compound & space group & functional & volume [Å³ per atom] & lab value \\
\hline
strontium gallium hydride (SrGa2H2) & P-3m1, no. 164 & r2SCAN meta-GGA & 15.7 & volume = 15.71 Å³/atom (diffraction) \\
La2Sc2Ge2C & I4/mmm & r2SCAN meta-GGA & 23.1 & - \\
intermetallic Ta8Cr & I4/mmm, no. 139 & r2SCAN meta-GGA & 17.5 & - \\
strontium copper ruthenium oxide (Sr6CuRu2O12) & C2/m, no. 12 & r2SCAN meta-GGA & 13.8 & - \\
GdSc3(BO3)4 & P-1, no. 2 & r2SCAN meta-GGA & 10.6 & - \\
Ba5Ca2Nb3O15 & I4/m & r2SCAN meta-GGA & 15.1 & - \\
intermetallic Y2Ag3ZnAl4 & P-4m2, no. 115 & r2SCAN meta-GGA & 19.5 & - \\
cesium yttrium cobalt selenide (CsYCoSe3) & Cmcm, no. 63 & r2SCAN+rVV10 & 29.2 & - \\
Cs2Au2SeS & Amm2, no. 38 & r2SCAN+rVV10 & 33.6 & - \\
K3Na3CoBr8 & R-3m & r2SCAN+U+rVV10 & 30.8 & - \\
silver cobalt manganese chloride (AgCoMnCl6) & P-31c, no. 163 & r2SCAN+U & 21.9 & - \\
Tl2PuI4Br2 & C2/m, no. 12 & r2SCAN+rVV10 & 38.9 & - \\
intermetallic Sr3In2Sn4 & C2/m, no. 12 & r2SCAN meta-GGA & 31.8 & - \\
ordered Mg4In0.5Ga2.5 & I-4, no. 82 & r2SCAN meta-GGA & 20.8 & - \\
TlCm5Se8 & I-4, no. 82 & r2SCAN+rVV10 & 25.1 & - \\
Ba2GaBi3 & Pmm2 & r2SCAN+rVV10 & 37.1 & - \\